DFT results

## rhombohedral ordered GaTe₀.₅S₀.₅ (R3̄m, no. 166)
PBEsol results
mean atomic volume: 20.8 A^3/atom

## trigonal Cu₄InGa₃O₈ (copper indium gallium oxide) (P3̄m1, no. 164), -2% (101̄0) biaxial strain
PBEsol results
mean atomic volume: 11.4 A^3/atom

## trigonal ordered W₀.₅Mo₀.₅N (P3̄m1, no. 164), under uniaxial strain of -3% in the [11̄00] direction
PET-OMat-S (machine-learned potential) results
mean atomic volume: 10.0 A^3/atom

## tetragonal intermetallic MnFe (P4/mmm, no. 123)
AM05 results
remark: doubtful
mean atomic volume: 10.0 A^3/atom

## orthorhombic BaSrZrSnO₆ (Pmmm, no. 47)
PBEsol results
mean atomic volume: 14.1 A^3/atom

## B2 nickel monoaluminide, -0.75% (111) biaxial strain
LDA results
mean atomic volume: 11.1 A^3/atom
lab value: unstrained NiAl (Pm-3m): volume = 11.96 Å³/atom (diffraction)

## orthorhombic ordered TiSi₀.₅Ge₀.₅ (Pmmm, no. 47), +2% (001) biaxial strain
PET-OMat-S (machine-learned potential) results
mean atomic volume: 15.6 A^3/atom

## orthorhombic In₃GaPSb₂As (Pmm2, no. 25), under uniaxial strain of -1% in the [001] direction
PET-OMat-S (machine-learned potential) results
mean atomic volume: 30.5 A^3/atom

## monoclinic ordered SnS₁.₂₅Se₀.₇₅ (Cm, no. 8)
PBEsol results
mean atomic volume: 24.3 A^3/atom

## wurtzite cadmium sulfide (P6₃mc, no. 186)
r2SCAN+SOC results
mean atomic volume: 25.4 A^3/atom
lab value: volume = 25.12 Å³/atom (diffraction)

## TaW3Si8 (C2/m), +3% uniaxial strain along [100]
PBE results
mean atomic volume: 14.2 A^3/atom

## rhombohedral nickel subsulfide
PBE results
mean atomic volume: 13.5 A^3/atom
lab value: volume = 13.60 Å³/atom (diffraction)